Calculated properties

Formula, Symmetry, Functional, Result, expt.
Gd3HCO2, R-3m, r2SCAN, volume per atom 14.9 A^3/atom, -
LiPt2O4, C2/c, r2SCAN, ΔH_f -0.85 eV/atom, -
V5InC4, R-3m, r2SCAN, ΔH_f -0.51 eV/atom, -
Mn2PN3, Cmc21, HSE06, computed energy gap 3.54 eV, -
MoSBr, F-43m, optB86b-vdW, net magnetic moment μ 0.00 μB per atom, -
Li7N2F, R3m, HSE06, volume per atom 9.7 A^3/atom, -
HgNpO4, Cmmm, r2SCAN, K_0 72 GPa, -
MnW2O7, R-3, PBE, "maximum local moment m_max 4.09 μB; μ_0M_s 0.00 T; lowest energy among non-FM spin configurations, referenced to FM -8 meV per magnetic atom", -
4H-BaMnO3, P63/mmc, PBE, computed direct gap E_g^dir 1.85 eV, -
Zn4TlAs3, Amm2, r2SCAN, volume per atom 21.6 A^3/atom, -
MnSnO3, R3c, r2SCAN, "maximum local moment m_max 4.11 μB; μ_0M_s 0.00 T; lowest energy among non-FM spin configurations, referenced to FM -32 meV per magnetic atom", -
LiBO2, R-3m, r2SCAN, computed energy gap 8.84 eV, LiBO2 (P21/c): optical gap 7.56 eV (vacuum-UV transmission cutoff)